1. Ag2SiTeO6 (R3): MACE-MPA-0 (machine-learned potential) min. optical phonon freq. at Γ (imag. as negative) 72.43 cm-1
2. Mo2PtAg (Pmm2, No. 25): EAM (force field) min. optical phonon freq. at Γ (imag. as negative) 52.77 cm-1
3. MoSTe (R3m), +2.4% biaxial strain in the (0001) plane: PBE+D3(BJ) min. optical phonon freq. at Γ (imag. as negative) 160.4 cm-1
4. PbHfO3 (Pm-3m, No. 221), on the lattice of PbTiO3: PBE (remark: doubtful) min. optical phonon freq. at Γ (imag. as negative) -149.0 cm-1
5. MoAsBr (R3m, No. 160), at 1 GPa: r²SCAN+rVV10 min. optical phonon freq. at Γ (imag. as negative) 146.7 cm-1
6. Fe3Mn (Pm-3m): PBEsol (remark: doubtful) min. optical phonon freq. at Γ (imag. as negative) 150.9 cm-1
7. 2H-Ag: PBEsol min. optical phonon freq. at Γ (imag. as negative) 72.68 cm-1
8. tetragonal rutile SnO2: BLYP min. optical phonon freq. at Γ (imag. as negative) 84.40 cm-1
9. Al6P2As3Sb (Cm, No. 8): GFN1-xTB (tight binding) min. optical phonon freq. at Γ (imag. as negative) 46.60 cm-1
10. rock-salt YAs (Fm-3m), -0.75% uniaxial strain along [001]: PBEsol min. optical phonon freq. at Γ (imag. as negative) 189.0 cm-1
11. NdRh3C (Pm-3m, No. 221): SevenNet-l3i5 (machine-learned potential) min. optical phonon freq. at Γ (imag. as negative) 74.56 cm-1
12. GaAlN2 (P3m1, No. 156), on the lattice of InAlN2: PBEsol min. optical phonon freq. at Γ (imag. as negative) 180.7 cm-1, relative permittivity εr (electronic contribution, averaged over directions) 5.977, zero-frequency electronic refractive index (directional average) 2.445 [expt.: Al0.5Ga0.5N (alloy, P63mc): electronic permittivity 4.4 (film, in the basal plane, infrared ellipsometry)]